Computed values

Formula, Space group, System, measured, Theory, Remark, Volume per atom [Å3/atom]
As₂SeO₆, #68, -, -, r²SCAN, doubtful: it relaxed to a cell whose proportions differ from the given one's by over 8%, 13
RhCu₇, #225, +2% biaxial strain in the (001) plane, -, r²SCAN, -, 12
BaAgCuAs₂, #129, -, -, PET-MAD-S 1.6 (machine-learned potential), -, 21
SrLiSb, #194, -, SrLiSb (Pnma): volume = 27.29 Å³/atom (diffraction), DFT-LDA, -, 26
Fe₅BGe₂, #140, -, -, PET-OMat-S (machine-learned potential), -, 11
KCrSe₂, #166, -, -, GGA-PBEsol, -, 23
Hf₄InAl, #65, -, -, GAM, -, 21
Au4Cu3In, I4/mmm, +2.4% uniaxial strain along [100], -, r²SCAN, -, 16